Simulation summary

* In$_4$AsSb$_3$ [Pmm2], biaxial ε$_∥$ = -2%, (001) plane: r2SCAN meta-GGA V/N 33 Å³ per atom
* RhW$_4$ [I4/m]: PET-OMAD-S (machine-learned potential) V/N 15 Å³ per atom
* BiSrBaSbO$_6$ [Cm]: HSE06 hybrid DFT V/N 15 Å³ per atom
* Zr$_3$SiO$_8$ [I$\bar{4}$2m]: DFT (PBEsol) V/N 11 Å³ per atom
* Cd$_2$BeSTe$_2$ [Cm]: DFT (PBEsol) V/N 26 Å³ per atom
* rock-salt NaBr: DFT-LDA V/N 24 Å³ per atom [experimental value: volume = 26.65 Å³/atom (305 K, diffraction)]
* Cu$_2$TaTi [P$\bar{6}$m2]: r2SCAN meta-GGA V/N 15 Å³ per atom
* Si4C3Ge [I-42m], -0.5% uniaxial strain along [110]: r2SCAN meta-GGA V/N 13 Å³ per atom
* Sc$_4$P$_3$Se [I4/mmm]: LAK V/N 20 Å³ per atom
* ZrBi$_2$CaO$_6$ [R3], P = 1.5 GPa: DFT-LDA V/N 14 Å³ per atom
* InAlTe2 [I4/mcm]: HSE06 hybrid DFT V/N 31 Å³ per atom
* GaCa$_2$SbO$_6$ [C2/m]: DFT (PBEsol) V/N 12 Å³ per atom